First-principles data

Sc3TiB4O12 (space group #155) by DFT-PBE → maximum atomic magnetic moment μ_max 0.69 μB, magnetization 0.06 T, energy of the lowest non-ferromagnetic order relative to the ferromagnetic state 0.0 meV per magnetic atom
MnCaGe (space group #194) by DFT (r2SCAN) → maximum atomic magnetic moment μ_max 4.05 μB, magnetization 0.00 T, abs(P(E_F)) 0.0 %, energy of the lowest non-ferromagnetic order relative to the ferromagnetic state -104 meV per magnetic atom [expt.: MnCaGe (P4/nmm): ordered moment 3.8 μB (powder, for Mn, neutron diffraction)]
Fe2CoS6 (space group #4) by r²SCAN+rVV10 → maximum atomic magnetic moment μ_max 0.99 μB, magnetization 0.09 T, abs(P(E_F)) 100 %, energy of the lowest non-ferromagnetic order relative to the ferromagnetic state 17 meV per magnetic atom
MnMoP (space group #62) by DFT (r2SCAN) → maximum atomic magnetic moment μ_max 3.81 μB, magnetization 0.00 T, abs(P(E_F)) 0.0 %, energy of the lowest non-ferromagnetic order relative to the ferromagnetic state -51 meV per magnetic atom